Calculated properties

1. Ti<sub>2</sub>VSb [P4<sub>2</sub>/mmc, tetragonal]: r2SCAN maximum local magnetic moment 1.79 Bohr magnetons, magnetization 0.00 T, abs(P(E<sub>F</sub>)) 0.0 %, ferromagnetic stabilization energy relative to the lowest competing magnetic order -149 meV per magnetic atom
2. K2Mn(BO3)2 [R-3m]: r²SCAN+rVV10 magnetic moment per atom 0.00 Bohr magnetons per atom
3. Tl<sub>2</sub>PbTe<sub>2</sub> [R3m, rhombohedral]: HSE06 theoretical min. direct gap 0.68 eV
4. YNi<sub>2</sub>B<sub>2</sub> [I4/mmm, tetragonal]: r2SCAN calculated density 6.44 g/cc, formation energy ΔE<sub>cp</sub> relative to the most competing phases 116 meV per atom, cohesive energy per atom 5.64 eV atom⁻¹, electronic DOS g(E<sub>F</sub>) 0.54 per eV per atom
5. FeAl<sub>2</sub>CrO<sub>6</sub> [R3, rhombohedral]: r²SCAN+U formation energy from the elements -2.69 eV atom⁻¹
6. dibismuth tetroxide (BiO<sub>2</sub>) [I4<sub>1</sub>/amd, tetragonal]: r²SCAN+D4 theoretical min. direct gap 0.97 eV; vs lab value: BiO2 (C2/c): band gap = 2.0 eV (powder)
7. quartz-type boron arsenate [P3<sub>1</sub>21, trigonal]: HSE06 theoretical bandgap energy 6.57 eV
8. YbTa2O6 [P-31m]: HSE06 theoretical bandgap energy 1.30 eV
9. Hf<sub>3</sub>Ge<sub>2</sub>B<sub>4</sub> [Cmmm, orthorhombic], without spin polarization: PBE atomic volume 13.6 Å^3/atom
10. Na<sub>5</sub>B<sub>3</sub>O<sub>6</sub>(C<sub>2</sub>O<sub>4</sub>) [P-1, triclinic]: r2SCAN formation energy from the elements -1.98 eV atom⁻¹
11. SiNCl [Pca2<sub>1</sub>, orthorhombic]: PBE formation energy from the elements -1.17 eV atom⁻¹
12. defect chalcopyrite magnesium gallium selenide: r²SCAN+D3 calculated density 4.55 g/cc, formation energy ΔE<sub>cp</sub> relative to the most competing phases -7 meV per atom
13. RbKLaSbO<sub>5</sub> [P4/nmm, tetragonal]: r2SCAN calculated density 4.86 g/cc, cohesive energy per atom 4.79 eV atom⁻¹
14. Na<sub>5</sub>Au<sub>12</sub> [I-4m2, tetragonal]: r2SCAN formation energy from the elements -0.32 eV atom⁻¹
15. bromine trichloride (BrCl<sub>3</sub>) [C2/m, monoclinic]: r²SCAN+rVV10 calculated density 2.84 g/cc, cohesive energy per atom 1.42 eV atom⁻¹
16. ilmenite-type zinc metasilicate [R-3, rhombohedral]: r2SCAN magnetic moment per atom 0.00 Bohr magnetons per atom